DFT results

Within LDA, Cd3Se2S in Imm2, no. 44 is found to have a calculated energy band gap of 0.70 eV.

Experiment gives W0.5Mo0.5S2 (alloy, P63/mmc) a band gap of 1.4 eV (photoluminescence at ambient conditions). Within GW (G0W0 from PBE), ordered W0.5Mo0.5S2 in P-6m2, no. 187 is found to have a calculated energy band gap of 1.30 eV.

Experiment gives SrTiO3 (Pm-3m) a band gap of 3.2 eV (cubic perovskite). tausonite (strontium titanate) was studied in GW (G0W0 from LDA), where its calculated energy band gap equals 3.38 eV.

WMoSTe3 in P3m1 (+2% biaxial strain in the (0001) plane, other dimensions held) was studied in LDA, where its calculated energy band gap equals 0.00 eV.